Q: What does r²SCAN give for B2 NiAl [Pm-3m]?
A: The formation energy from the elements is -0.7 eV per atom.
In experiments on NiAl (Pm-3m), the formation enthalpy is -28.1 kcal/mol, or -0.609 eV/atom (298 K).

Q: What does LDA give for FIn₂Sb [P6̄m2] (remark: doubtful)?
A: The density of states N(E) averaged over approximately EF ± 0.2 eV is 0.430 states/eV per atom.

Task: estimate the r²SCAN+rVV10 result for CoMn [R3̄m] (remark: doubtful).
Answer: calculated band gap 0.0 eV

Task: estimate the PBE result for Ni₃Pd [Cmmm].
Answer: a 5.150 Å, b 7.203 Å, cell length c 2.620 Å, ρ 9.653 g/cm3, mean nearest-neighbor separation 2.572 Å and shortest Ni nearest-neighbour distance 2.572 Å

Q: What does PBE give for La2ScLuO6 [Pm] (-1% uniaxial strain along [001])?
A: The calculated lowest direct bandgap is 3.767 eV.

Task: estimate the PET-OMAD-S (machine-learned potential) result for CaMoO₃ [Pm3̄m] (at 20 GPa).
Answer: atomic volume 11 Å^3/atom
In experiments on CaMoO3 (Pnma) at ambient pressure, the volume is 11.84 Å³/atom (diffraction).

Task: estimate the PBEsol result for ordered Hf₀.₂₅Zr₀.₅Ti₀.₂₅O₂ [I4̄2m] (+1.5% uniaxial strain along [100]).
Answer: directional harmonic mean hole mass ⟨1/mh*⟩⁻¹ 1.600 m_e, ΔE vs. the undeformed cell 2.406 meV atom⁻¹ and applied uniaxial stress (σ > 0 for tension) 5.028 GPa

Task: estimate the MACE-MPA-0+D3(BJ) (machine-learned potential) result for 1T-tin(IV) selenide [P3̄m1] (+1.5% uniaxial strain along [1-100]).
Answer: atomic volume 26 Å^3/atom
Measurements on unstrained SnSe2 (P-3m1) find a volume of 25.64 Å³/atom (diffraction).

Task: estimate the PBEsol result for NbSi₄Ti₂Zr [Pmm2] (at 10 GPa).
Answer: maximum first-shell bond length around niobium 2.824 Å and relative change in volume ΔV/V0 -6.217 %

Task: estimate the EAM (force field) result for AlCoNiPt [Pmmm].
Answer: lowest q = 0 optical phonon frequency ν_opt (minus sign if imaginary) 130.7 cm⁻¹

Q: What does r²SCAN give for Mg2TiB6 [C2/m]?
A: The density of states N(E) averaged over approximately EF ± 0.2 eV is 0.209 states/eV per atom.

Q: What does r²SCAN give for BrH₅Pb₃ [Cmc2₁] (at 4.5 GPa)?
A: The a is 3.948 Å, the b is 7.051 Å, the cell length c is 20.49 Å, the ρ is 8.227 g/cm3, the mean nearest-neighbor separation is 2.198 Å and the average distance from the H site to its first coordination shell is 2.545 Å.

Task: estimate the PET-OMat-S (machine-learned potential) result for ordered Sn₀.₅Si₀.₅Pb₄ [Cm].
Answer: atomic volume 40 Å^3/atom

Task: estimate the PET-OMat-S (machine-learned potential) result for cubic lead titanium oxide (at 8 GPa).
Answer: atomic volume 12 Å^3/atom
Experimentally, PbTiO3 (P4mm) at ambient pressure has a volume of 12.67 Å³/atom (158 K, diffraction).

Q: What does PBE give for CoGe₂Pt₃Si₂ [Pm]?
A: The atomic volume is 15 Å^3/atom.

Q: What does PBE give for rutile germanium oxide (started as rutile)?
A: The atomic volume is 10 Å^3/atom.
Experimentally, GeO2 (P42/mnm) has a volume of 9.26 Å³/atom (diffraction).